When magnesium copper silver antimonide (Mg4Cu3AgSb4) (P-43m) is calculated with PET-OMAD-S (machine-learned potential), the cell volume per atom is 20.3 Å³/atom.

When Ti3Mo5 intermetallic (Cmmm) is calculated with DFT-r2SCAN, the formation energy per atom is -0.07 eV per atom.

When lithium cesium chloride (Li2CsCl3) (Immm) is calculated with DFT-HSE06, the formation energy per atom is -2.00 eV per atom.

We ran DFT-PBEsol on NaCa4B3N6 (Im-3m) and found that its single-crystal elastic constant C44 is 33.26 GPa, its polycrystalline Poisson's ratio ν (Hill average) is 0.267, its polycrystalline longitudinal sound velocity is 7.611 km/s, its polycrystalline shear wave velocity is 4.292 km/s and its Debye temperature from elastic constants is 600.1 K.

We ran WC on SrMgZn2Ga (Imm2) and found that its formation energy per atom is -0.26 eV per atom.

We ran DD-r2SCANH on GaAlN2 (I-42d) (-2.25% biaxial strain in the (001) plane) and found that its theoretical electronic band gap is 5.01 eV.

We ran TASK on InGaZnO4 (indium gallium zinc oxide) (R3m) (under biaxial strain of -1% in the (11-20) plane) and found that its theoretical minimum direct energy gap is 2.683 eV. Experiment gives unstrained InGaZnO4 (R-3m) a band gap of 3.5 eV (single crystal).

We ran r2SCAN+SOC on zinc tungsten nitride (Zn3WN4) (I-42m) and found that its theoretical minimum direct energy gap is 2.563 eV.

We ran PET-OMat-S (machine-learned potential) on CaIrP (P-6m2) and found that its single-crystal elastic constant C44 is 33.50 GPa, its polycrystalline Poisson's ratio ν (Hill average) is 0.315, its polycrystalline longitudinal sound velocity is 4.691 km/s, its polycrystalline shear wave velocity is 2.436 km/s and its Debye temperature from elastic constants is 299.4 K.

When fcc palladium (uniaxial strain ε = +2.4% along [110]) is calculated with DFT-r2SCAN, the density of states within about 0.2 eV of the Fermi energy is 2.116 states/eV per atom, the average vF is 2.966 10⁵ m/s, the intraband plasma frequency ωp (isotropic average) is 7.359 eV, the ρ0λ averaged over transport directions is 4.350 10⁻¹⁶ Ω m², the E_strain is 2.732 meV atom⁻¹ and the uniaxial stress (+ tensile, − compressive) is 2.143 GPa. In experiments on unstrained Pd (Fm-3m), the plasma energy is 5.46 eV (Drude fit by eye to infrared optical constants).

We ran MS2 on YAg2 (I4/mmm) and found that its density of states within about 0.2 eV of the Fermi energy is 0.392 states/eV per atom and its average vF is 5.848 10⁵ m/s.

We ran DFT-PBEsol on TaWGe2Si2 (C2/m) and found that its bulk modulus B is 194 GPa.